| Crystal | Symmetry | System | Theory | Remark | Result | lab value |
|---|---|---|---|---|---|---|
| InGaAsBi | R3m | - | PBEsol | - | lattice constant a 4.391 Å; lattice constant c 21.45 Å; density 6.515 g/cm³; mean distance to the nearest neighbour 2.572 Å; shortest distance between two atoms 2.455 Å | - |
| MgPtO₂ | R3̄m | - | PBE | - | lattice constant a 2.972 Å; lattice constant c 18.35 Å; density 8.922 g/cm³; mean distance to the nearest neighbour 1.965 Å; shortest distance between two atoms 1.936 Å | - |
| Al8As7Sb | C2 | - | r²SCAN | - | lattice constant a 12.83 Å; lattice constant b 5.739 Å; lattice constant c 11.48 Å | - |
| In₅AlN₆ | P3m1 | Si-for-In substitution (site 1 of 5), substitution level 1/15 | PBE | - | lattice constant a 3.471 Å; lattice constant c 16.98 Å; mean distance from the doped site to its 4 nearest neighbours 1.802 Å; change in volume per atom -2.649 % | - |
| Zr2TiPtSi4 | Pm | - | PBE | - | lattice constant a 5.270 Å; lattice constant b 3.830 Å; lattice constant c 6.509 Å; β of the conventional cell 96.92 ° | - |
| Ga₄P₃N | Amm2 | - | LDA | - | lattice constant a 3.647 Å; lattice constant b 7.325 Å; lattice constant c 10.31 Å | - |
| Sc₃V₃Tl₂C₂ | P4̄m2 | - | PBE | - | lattice constant a 4.339 Å; lattice constant c 8.572 Å | - |
| ordered In₀.₅Ga₀.₅N | R3̄m | - | r²SCAN | - | lattice constant a 3.143 Å; lattice constant c 15.48 Å; density 7.997 g/cm³; mean distance to the nearest neighbour 2.194 Å; shortest distance between two atoms 2.159 Å | - |
| ordered Hf₀.₅Zr₀.₅N | P1̄ | C-for-N substitution (next to 4 Hf and 2 Zr), substitution level 1/16 | PBE | - | lattice constant a 3.236 Å; lattice constant b 5.604 Å; lattice constant c 5.617 Å; mean distance from the doped site to its 6 nearest neighbours 2.272 Å; change in volume per atom 0.472 % | - |
| TiMoS4 | R3m | - | r2SCAN+D3(BJ) | - | lattice constant a 3.245 Å; lattice constant c 36.13 Å | - |
| Pt₃Pd₂Ni₃Si₄ | Pm | Ga-for-Si substitution (next to 2 Ni, 1 Pd and 4 Pt), substitution level 1/8 | PBE | - | lattice constant a 6.249 Å; lattice constant b 3.619 Å; lattice constant c 7.239 Å; mean distance from the doped site to its 7 nearest neighbours 2.511 Å; change in volume per atom 0.795 % | - |
| Tl₂MnGeTe₄ | I4̄2m | Al-for-Ge substitution, substitution level 1/4 | PBEsol | - | lattice constant a 8.238 Å; lattice constant c 6.794 Å; mean distance from the doped site to its 4 nearest neighbours 2.641 Å; change in volume per atom -1.264 % | - |
| ordered CdS₀.₂Te₀.₈ | Cm | I-for-Te substitution (site 2 of 4), substitution level 1/12 | PBEsol | - | lattice constant a 7.831 Å; lattice constant b 4.520 Å; lattice constant c 18.70 Å; mean distance from the doped site to its 4 nearest neighbours 3.022 Å; change in volume per atom 1.765 % | - |
| ordered In₀.₅Al₀.₅N | I4̄2d | - | PBE | - | lattice constant a 4.745 Å; lattice constant c 9.276 Å | - |
| orthorhombic MnP | Pnma | - | PBE | - | lattice constant a 5.189 Å; lattice constant b 3.159 Å; lattice constant c 5.843 Å; density 5.957 g/cm³; mean distance to the nearest neighbour 2.262 Å; shortest distance between two atoms 2.262 Å | a = 5.26, b = 3.173, c = 5.916 Å (diffraction, on the paper's own axes), density = 5.71 g/cm³ |
| K₂CdSiSe₄ | I4̄ | - | PBE | - | lattice constant a 7.540 Å; lattice constant c 8.773 Å; density 3.559 g/cm³; mean distance to the nearest neighbour 2.624 Å; shortest distance between two atoms 2.304 Å | - |
| ordered Ta₀.₂₅Nb₀.₇₅P | Pmm2 | Hf-for-Nb substitution (site 3 of 3), -1.2% biaxial strain in the (010) plane ({100} in the parent tetragonal cell), 1/12 doping | PBEsol | - | lattice constant a 3.274 Å; lattice constant b 3.371 Å; lattice constant c 11.14 Å; mean distance from the doped site to its 6 nearest neighbours 2.553 Å; change in volume per atom 0.481 % | - |
| CuInGeS₄ | I4̄ | Pb-for-In substitution, substitution level 1/5 | PBE | - | lattice constant a 5.696 Å; lattice constant c 10.21 Å; mean distance from the doped site to its 4 nearest neighbours 2.741 Å; change in volume per atom 2.198 % | - |
| ZrMoN₂ | P6̄m2 | - | PBEsol | - | lattice constant a 2.980 Å; lattice constant c 5.572 Å; density 8.337 g/cm³; mean distance to the nearest neighbour 2.179 Å; shortest distance between two atoms 2.142 Å | - |
| Zr₂NbN₃ | P3̄m1 | - | r²SCAN | - | lattice constant a 6.404 Å; lattice constant c 7.832 Å | - |
| hcp Al | P6₃/mmc | substitutional In dopant, with 1.39% indium | r²SCAN | doubtful: the k-mesh, or the interpolation on it, may be too coarse | lattice constant a 2.832 Å; lattice constant c 4.670 Å; mean distance from the doped site to its 12 nearest neighbours 2.925 Å; change in volume per atom 1.365 % | - |
| VO₂(R) | - | - | PBEsol | - | lattice constant a 4.538 Å; lattice constant c 2.805 Å; density 4.768 g/cm³; mean distance to the nearest neighbour 1.905 Å; shortest distance between two atoms 1.905 Å | a = 4.53, c = 2.869 Å (rutile, tetragonal high-temperature phase), density = 4.65 g/cm³ (C4 (rutile type)) |
| ordered Cd₀.₅Hg₀.₅Se₀.₅Te₀.₅ | R3m | - | PBEsol | - | lattice constant a 4.466 Å; lattice constant c 21.81 Å; density 6.869 g/cm³; mean distance to the nearest neighbour 2.682 Å; shortest distance between two atoms 2.626 Å | - |
| ordered BaHf₀.₅Zr₀.₅O₃ | Fm3̄m | Cs-for-Ba substitution, substitution level 1/8 | PBE | - | lattice constant a 8.454 Å; mean distance from the doped site to its 12 nearest neighbours 3.077 Å; change in volume per atom 0.603 % | - |